RuFe in Cm by MACE-MPA-0 (machine-learned potential) => volume 12.7 Å³/atom
antifluorite Mg$_{2}$Pb, -0.75% (001) biaxial strain by DFT (PBEsol) => volume 26.7 Å³/atom [expt.: unstrained Mg2Pb (Fm-3m): volume = 26.38 Å³/atom (293 K, diffraction)]
Sc2InN3 in P-3m1, +2% biaxial strain in the (10-10) plane by r2SCAN meta-GGA => volume 12.1 Å³/atom
PtPdSi$_{2}$ in Pmc2$_{1}$, orthorhombic, -1% uniaxial deformation along [001] by rev-vdW-DF2 => volume 15.2 Å³/atom
cubic BAs by DFT (PBE) => volume 14.0 Å³/atom [expt.: volume = 13.63 Å³/atom (diffraction)]
MgMnF$_{4}$ in Cmmm, orthorhombic, +2% uniaxial deformation along [010] by PET-OMat-S (machine-learned potential) => volume 12.8 Å³/atom
MgZnS2 in Cm, +1.2% biaxial strain in the (001) plane by r2SCAN meta-GGA => volume 21.4 Å³/atom
TaNb in P4/nmm, P4/nmm order with 75% unlike pairs by DFT (PBE) => volume 18.2 Å³/atom
B1 LiCl by DFT (PBEsol) => volume 16.3 Å³/atom [expt.: volume = 17.00 Å³/atom (diffraction)]
TaCrP$_{8}$ in C2, monoclinic, -2% (001) biaxial strain by DFT (PBEsol) => volume 15.2 Å³/atom
Ge$_{2}$SiC in P$\bar{4}$m2, tetragonal, +2% (100) biaxial strain by DFT (PBEsol) => volume 16.9 Å³/atom
Fe$_{2}$CoNi$_{2}$ in I4mm, tetragonal, -3.6% uniaxial deformation along [001] by MEAM (force field) => volume 11.3 Å³/atom
HfC in P3m1, trigonal by rVV10 => volume 14.7 Å³/atom
Fe2SSe in C222 by PET-OMat-S (machine-learned potential) => volume 17.9 Å³/atom
Nb$_{2}$CrSe$_{4}$ in C2/m, monoclinic, +1% uniaxial deformation along [100] by r2SCAN meta-GGA (remark: doubtful) => volume 19.0 Å³/atom [expt.: unstrained Nb2CrSe4 (C2/m): volume = 19.17 Å³/atom (diffraction)]
MnFe$_{3}$ in P4/mmm, tetragonal, +1% (100) biaxial strain by PET-OMat-S (machine-learned potential) => volume 11.3 Å³/atom